Simulation summary

Within DFT-PBEsol, Co (No. 225) (spins alternating (001) planes) is found to have an average DOS within approximately ±0.4 eV of the Fermi level of 2.163 states/eV per atom, a largest local magnetic moment (spin contribution) of 0.000 μ_B and an energy relative to the ferromagnetically initialized state of 129.0 meV per Co atom. Experimentally, Co (cubic close-packed (fcc), nanocrystalline, Fm-3m) has an ordered moment of 1.8 μB (film, 21.6 nm, for Co, 300 K, SQUID magnetometry).
Within DFT-PBEsol, Ca2Nb2O7 (Fd-3m) (-1% biaxial strain in the (110) plane) is found to have a crystal density of 4.523 g/cc, an average nearest-neighbor distance ⟨d$_{NN}$⟩ of 2.038 angstrom, a shortest Ca–neighbor distance in the first coordination shell of 2.236 angstrom, a longest Ca–neighbour distance in the first coordination sphere of 2.248 angstrom and an ε$_{zz}$ (z normal to the (110) plane) of 0.600 %. As measured, unstrained Ca2Nb2O7 (phase not stated) has a density of 4.39 g/cm³.
Within DFT-PBE, ScAlN2 (C2) is found to have a volume of 10.1 A^3/atom.
NbWO$_5$ (No. 107) (at 8 GPa) was studied in DFT-PBE, where its lattice parameter a equals 5.259 angstrom, its lattice parameter c equals 8.915 angstrom, its crystal density equals 4.806 g/cc, its average nearest-neighbor distance ⟨d$_{NN}$⟩ equals 1.856 angstrom and its mean bond length between the Nb site and its 5 nearest neighbours equals 1.912 angstrom.
Within DFT-PBEsol, MnFeSi (No. 194) is found to have an average DOS within approximately ±0.2 eV of the Fermi level of 0.719 states/eV per atom, a spin polarization P close to the Fermi level of -8.73 % and a largest local magnetic moment (spin contribution) of 2.010 μ_B.
Within optB88-vdW, HfZrTi2S8 (P3m1) (+4.5% biaxial strain in the (0001) plane, other dimensions held) is found to have an E(ε) − E(0) of 41.54 meV atom⁻¹ and an average in-plane normal stress (+ tensile, − compressive) of 6.397 GPa.
Within PBE+D3(BJ), W$_3$MoTe$_8$ (No. 6) is found to have a ΔE$_f$ of -0.12 eV/atom.
Within AM05, Zn$_2$SeTe (No. 156) is found to have a direction-averaged hole mass m$_h$ (harmonic mean) of 0.220 m_e.
Within DFT-PBE, RuO2 (I41/amd) is found to have an average DOS within approximately ±0.2 eV of the Fermi level of 0.685 states/eV per atom and a relative energy E$_{rel}$ (reference: Pa$\bar{3}$ structure) of 138.6 meV atom⁻¹.
Within WC, fcc Ru is found to have an average DOS within approximately ±0.4 eV of the Fermi level of 1.109 states/eV per atom.
Within DFT-PBEsol, CrNiTe$_2$ (No. 164) (-1.5% uniaxial strain along [11-20]) is found to have an average DOS within approximately ±0.2 eV of the Fermi level of 0.634 states/eV per atom, an avg. Fermi velocity v$_F$ of 3.925 10⁵ m/s, a spin polarization P close to the Fermi level of 35.82 %, a largest local magnetic moment (spin contribution) of 2.797 μ_B, an E(ε) − E(0) of 1.115 meV atom⁻¹ and a σ (uniaxial, tension positive) of -1.299 GPa.
Within rSCAN, V$_3$Re (No. 123) is found to have an average DOS within approximately ±0.2 eV of the Fermi level of 1.062 states/eV per atom and an avg. Fermi velocity v$_F$ of 3.959 10⁵ m/s.
TaWMo$_2$Si$_8$ (No. 35) (at 6 GPa) was studied in DFT (LDA), where its average DOS within approximately ±0.4 eV of the Fermi level equals 0.233 states/eV per atom.
Within DFT-PBEsol, TiWO5 (Pm) (+2% biaxial strain in the (001) plane, other dimensions held) is found to have a direction-averaged hole mass m$_h$ (harmonic mean) of 2.037 m_e, an E(ε) − E(0) of 13.62 meV atom⁻¹ and an average in-plane normal stress (+ tensile, − compressive) of 9.350 GPa.
Within LDA (VWN), Sc$_5$YN$_6$ (No. 123) is found to have a calculated band-gap energy of 0.00 eV.
Within SCAN, In$_4$Ga$_4$P$_3$As$_5$ (No. 156) (remark: doubtful: it includes the strain energy of another functional's geometry) is found to have a ΔE$_f$ of -0.31 eV/atom.